Simulation summary

[HISS] BaPd₂Al₅ in Immm, no. 71, (0 1 0) face, 18.3 Å film: workfunction = 3.38 eV
[r2SCAN+D4] Al₅P₄As in Cm, no. 8, neutral fluorine in an interstitial position, 50-atom cell, from the pure elements: E_form = -2.11 eV
[PBEsol] HfMo₂₃Ge₈ in I4̄m2, no. 119: D(E) averaged from about 0.4 eV below to about 0.4 eV above EF = 0.490 states/eV per atom
[AM05] PtAgBi₂ in P3̄m1, no. 164, magnesium dopant on a bismuth site, 1 in 18: D(E) averaged from about 0.4 eV below to about 0.4 eV above EF = 0.369 states/eV per atom
[r2SCAN] B2 ZrCo in Pm-3m (remark: not the ground state): volume = 16.5 Å³/atom; vs expt.: volume 16.09 Å³/atom (diffraction)
[GAM] CuMoO4-III in P-1 (remark: not the ground state; doubtful: the moment doesn't fit the electron count, so bands are partly filled on this k-mesh): largest atomic spin magnetic moment = 0.539 μB
[optB88-vdW] Ga₂GeS in I4̄2d, no. 122: volume = 23.7 Å³/atom
[TASK] Sc₃NiAu₂ in P3̄m1, no. 164, platinum dopant on a gold site (site 3 of 3), 25% Pt: D(E) averaged from about 0.4 eV below to about 0.4 eV above EF = 0.605 states/eV per atom
[PBEsol] BaCa₆Mg₂ in P4/mmm, no. 123, neutral xenon in an interstitial position, 36-atom cell: D(E) averaged from about 0.4 eV below to about 0.4 eV above EF = 1.196 states/eV per atom
[HSE06] Ru₂PtCuAl₂ in P4/mmm, no. 123: calculated bandgap = 0.00 eV
[HISS] Y3Ni2AuIn3 in P-62m, (10-10) surface, 19.5 Å film (remark: doubtful): D(E) averaged from about 0.2 eV below to about 0.2 eV above EF = 0.427 states/eV per atom
[r2SCAN] Cs₂Fe₂IBr₅ in Cm, no. 8: volume = 37.2 Å³/atom
[r2SCAN] Ga₆N₂PAs₃ in P1, no. 1, carbon dopant on a nitrogen site (site 2 of 2), 1 in 4: lattice constant a = 3.647 Å, lattice parameter b = 6.483 Å, lattice constant c = 9.900 Å, average distance from the impurity site to the 4 nearest atoms = 2.020 Å, relative change in volume per atom = 0.081 %
[r2SCAN] AgPd₃Au₂Sn₈ in Pm, no. 6: calculated bandgap = 0.00 eV
[LDA] MoMnGaC in P6₃mc, no. 186: D(E) averaged from about 0.4 eV below to about 0.4 eV above EF = 0.505 states/eV per atom, spin polarisation near the Fermi level = -36.44 %, largest atomic spin magnetic moment = 2.234 μB
[HSE06+D3(BJ)] ZrSn₂S₆ in P3̄1m, no. 162, iodine dopant on a sulfur site, 1 in 18: calculated maximum bandgap in the neighbourhood of the Fermi energy = 1.446 eV, calculated highest occupied to lowest unoccupied eigenvalue gap = 0.000 eV